Compound	Symmetry	Case	Functional	Remark	Result	expt.
RbNaS	P4/nmm	+1% uniaxial strain along [001]	r2SCAN meta-GGA	-	average volume per atom 27.8 Å³ per atom	unstrained RbNaS (P4/nmm): volume = 27.78 Å³/atom (diffraction)
TlAsF6	R-3m	-	r2SCAN meta-GGA	without LO-TO splitting	maximum zone-center phonon frequency (no LO-TO splitting) 666 cm^-1	-
orthorhombic AlBNP	Pmm2	uniaxially strained by -2.4% along [001]	PET-MAD-S 1.6 (machine-learned potential)	doubtful: it relaxed to a cell whose proportions differ from the given one's by over 8%	average volume per atom 11.3 Å³ per atom	-
tetragonal BaCu₂GaGe	I4̄m2	-	DFT (PBEsol)	-	theoretical density 6.844 g/cc; mean nearest-neighbour (NN) spacing 2.676 Å; lattice parameter along the a axis 4.315 Å; c 10.60 Å; ⟨d⟩ from the Cu site to its 5 NNs 2.555 Å	-
Sc2MoAl2Ga	C2/m	-	HSE06 hybrid DFT	-	average volume per atom 17.8 Å³ per atom	-
Rb3Cr3TeS5	Cm	-	HSE06 hybrid DFT	-	calculated band gap E_g 2.08 eV	-
tetragonal KLi₂F₃	I4/mmm	-	r²SCAN+D3(BJ)	-	calculated minimum direct band gap 8.479 eV	-
rhombohedral SrTl₂O₂	R3̄m	-	r²SCAN+D3(BJ)	-	average volume per atom 20.6 Å³ per atom	-
Sr2Ca2AsS2Cl	Imm2	-	DFT (PBEsol)	-	softest optical mode frequency at q = 0 (negative if unstable) 82.43 cm^-1	-
tetragonal Pt₅InGa	P4/mmm	-	TM	-	density of states within about 0.2 eV of the Fermi energy 0.697 states/eV per atom	-
monoclinic LaAlSeS	Pm	(001) biaxial strain, ε_∥ = +1.6%, ε_⊥ = 0	DFT (PBEsol)	-	softest optical mode frequency at q = 0 (negative if unstable) 112.3 cm^-1	-
tetragonal ScGa₂AlN₄	I4̄	-	DFT (PBEsol)	-	average volume per atom 11.8 Å³ per atom	-
cubic K₂TaRuO₆	Fm3̄m	-	TPSS	-	spin polarization near E_F 39.17 %; maximum atom-resolved spin moment 1.307 μ_B	-
tetragonal KCd₂InSe₄	I4̄2m	-	DFT (PBEsol)	doubtful: it relaxed to a cell whose proportions differ from the given one's by over 8%	softest optical mode frequency at q = 0 (negative if unstable) 32.04 cm^-1; one-third of the trace of the high-frequency dielectric tensor 6.857; orientationally averaged refractive index in the long-wavelength limit 2.619	-
ScVO4	Cmcm	-	r2SCAN meta-GGA	-	theoretical density 3.401 g/cc; mean nearest-neighbour (NN) spacing 1.767 Å; lattice parameter along the a axis 5.682 Å; unit-cell parameter b 8.430 Å; c 6.519 Å; ⟨d⟩ from the Sc site to its 6 NNs 2.118 Å	ScVO4 (I41/amd): density = 3600 kg/m³
tetragonal Ba₂ScAgO₄	P4/mmm	-	TASK	-	orientationally averaged effective hole mass (harmonic average) 0.975 m_e	-
rhombohedral Bi₃AlSe₆	R3m	-	rVV10	-	enthalpy of formation -0.43 eV/atom	-
trigonal La₂Ir	P3̄m1	-	SCAN	-	average volume per atom 35.1 Å³ per atom	-
tetragonal ZnAl₆SiN₈	P4̄2m	-	HSE06 hybrid DFT	-	calculated band gap E_g 3.75 eV	-
Sr2Cu3O5	Cmmm	-	SOGGA	-	density of states within about 0.4 eV of the Fermi energy 0.274 states/eV per atom	-
paramontroseite vanadium dioxide	-	biaxial ε_∥ = +1.2%, (010) plane	r2SCAN meta-GGA	-	average volume per atom 10.8 Å³ per atom	unstrained VO2 (Pnma): volume = 11.21 Å³/atom (diffraction)
tetragonal RhPdZnAl	P4mm	under 6 GPa	DFT (PBEsol)	-	density of states within about 0.2 eV of the Fermi energy 0.289 states/eV per atom; mean carrier speed at the Fermi energy 6.143 10⁵ m/s	-
orthorhombic barium carbonate (BaCO₃)	Ama2	-	r2SCAN meta-GGA	-	calculated minimum direct band gap 4.904 eV	-
tetragonal KCuCl₂	I4̄2d	(001) biaxial strain, ε_∥ = +1.5%, ε_⊥ = 0	DD-RSH-CAM	-	calculated band gap E_g 5.24 eV	-